First-principles data

* perovskite NiCaH3: r²SCAN energy required to liberate one H2 molecule 1.14 eV per molecule, weight fraction released as H2 in the first step 0.99 %
* La2SrSe4 [I-42d, tetragonal], (1 0 0)-oriented surface: r²SCAN specific surface energy 0.63 J m-2
* Ga2Ni2Si [P-3m1, trigonal]: r²SCAN+DMFT at 600 K with a fixed double counting, paramagnetic DMFT gap in the paramagnetic phase 0.0 eV, DMFT mass enhancement 1.11, linear specific-heat coefficient γ (DMFT, per f.u.) 2.8 mJ/(mol K²), highest DMFT-calculated instantaneous local moment along the quantization axis 0.96 μ_B, largest long-lived local moment along one axis in paramagnetic DMFT 0.00 μ_B
* kesterite-type ZnCu2SiTe4: r²SCAN ρ_calc 5.71 g/cm3, decomposition energy (negative if stable) 9 meV atom⁻¹, atomisation energy per atom 3.11 eV atom⁻¹ [measured: ZnCu2SiTe4 (tetragonal): density = 5.795 g/cm³ (from X-ray cell)]
* Ag3Cs3Sb2 [R-3m, rhombohedral]: r²SCAN+rVV10 average volume per atom 36.2 Å³/atom
* FePd4 [I4/m], (121) surface: r²SCAN workfunction 4.91 eV
* calcite-type AlBO3: DD-r²SCANH computed band gap 10.12 eV
* WSrN3 [P1, triclinic], (0 0 1)-oriented surface: r²SCAN (remark: may be polar) specific surface energy 1.16 J m-2
* zinc-blende AlN: the RPA on formation and cohesion (on r²SCAN's orbitals) random-phase-approximation (RPA) formation energy -1.59 eV atom⁻¹, cohesive energy in the random-phase approximation 5.59 eV atom⁻¹ [measured: AlN (P63mc): formation enthalpy = -318 kJ/mol (298 K, Kubaschewski thermochemical tables); AlN (wurtzite, P63mc): cohesive energy = 5.81 eV per atom]
* Sr5BaO6 [C2/m, monoclinic]: diffusion Monte Carlo on cohesion (with LDA's fixed nodes) atomisation energy per atom calculated with diffusion QMC 5.19 eV atom⁻¹
* Sr(SH)I [P63mc]: the RPA on formation and cohesion (on r²SCAN's orbitals) cohesive energy in the random-phase approximation 3.38 eV atom⁻¹, random-phase-approximation (RPA) formation energy -1.44 eV atom⁻¹
* ε-TiO: r²SCAN G 144.7 GPa, E 360 GPa
* SrBr2·H2O [Pnma, orthorhombic]: r²SCAN+rVV10 ρ_calc 3.97 g/cm3, decomposition energy (negative if stable) -15 meV atom⁻¹, atomisation energy per atom 3.86 eV atom⁻¹
* InAsTe3 [R3m, rhombohedral]: vdW-DF-cx ΔHf -0.12 eV atom⁻¹
* Fe5Co4Ge [R-3m], double counting: fixed, bands: r2scan, kelvin: 600: r²SCAN+DMFT at 600 K with a fixed double counting DMFT magnetic-ion character of the band-edge states (lesser of the two edge values, 0 if there is no gap or a broad band defines it) 0.00 %
* MoLa3O6 [R-3, rhombohedral]: r²SCAN+U ρ_calc 6.12 g/cm3, decomposition energy (negative if stable) 45 meV atom⁻¹
* GaTa2C MAX phase [P6_3/mmc, hexagonal]: r²SCAN total magnetic moment per atom 0.00 μ_B/atom
* Cu3Ni2Ba [P6/mmm, hexagonal]: r²SCAN average volume per atom 15.6 Å³/atom
* Ruddlesden-Popper Al2La2SrO7: PBEsol computed smallest direct band-gap energy Eg,dir 3.08 eV
* AlInAg2Se4 [I-4, tetragonal]: HSE06 computed band gap 1.58 eV
* orthorhombic GaLaO3: r²SCAN K0 180 GPa [measured: bulk modulus = 172 GPa (isothermal equation of state from diffraction to 2.2 GPa)]
* Mn4Sm3SrO12 [Pm, monoclinic], double counting: fixed, bands: pbesol, kelvin: 600: PBEsol+DMFT at 600 K with a fixed double counting, paramagnetic (remark: 4f levels left out; 4f moments left out) DMFT gap in the paramagnetic phase 0.0 eV, largest long-lived local moment along one axis in paramagnetic DMFT 3.59 μ_B, highest DMFT-calculated instantaneous local moment along the quantization axis 3.76 μ_B
* kusachiite (CuBi2O4): HSE06 computed band gap 3.15 eV [measured: band gap = 1.75 eV]
* zinc-blende CdSe: r²SCAN+rVV10 average volume per atom 28.4 Å³/atom [measured: CdSe (P63mc): volume = 28.05 Å³/atom (diffraction)]